Calculated properties

[BLYP] PbVO3Cl in Pnma (remark: it relaxed far from the starting structure): E_form = -2.0 eV per atom
[BLYP] orthorhombic lithium thiogallate: E_form = -1.1 eV per atom
[vdW-DF-cx] Co2FeSi in Fm-3m: lattice parameter a = 5.567 angstrom [measured: a = 5.64 Å (L2_1 Heusler, powder X-ray diffraction)]
[r2SCAN0] Heusler Pd2HfIn: average volume per atom = 17 A^3/atom
[r2SCAN+rVV10] zinc blende silver iodide: ε_∞ = 4.73 [measured: electronic permittivity 4.9 (zincblende)]
[HSE06 hybrid DFT] gamma-Ge3N4 in Fd-3m: calculated band gap = 3.5 eV
[optB86b-vdW] cerium nitride (CeN) in Fm-3m: magnetization M = 0.2 μ_B/atom
[revPBE+D3] zinc diarsenide (ZnAs2) in P2_1/c: E_form = 0.0 eV per atom [measured: formation enthalpy -7.6 kcal/mol (298 K)]
[r2SCANh] α-magnesium bismuthide: calculated direct band gap = 0.73 eV
[OFR2] gray arsenic in R-3m: lattice parameter a = 3.769 angstrom, unit-cell edge length c = 10.333 angstrom [measured: a = 3.768, c = 10.574 Å (arsenic type)]
[optB86b-vdW] B2 HfCo in Pm-3m: lattice parameter a = 3.122 angstrom [measured: a = 3.164 Å (CsCl type)]
[r2SCAN0] cubic aluminum nitride in F-43m: E_form = -1.7 eV per atom [measured: AlN (hexagonal, P63mc): formation enthalpy -75.6 kcal/mol, or -1.64 eV/atom (298 K)]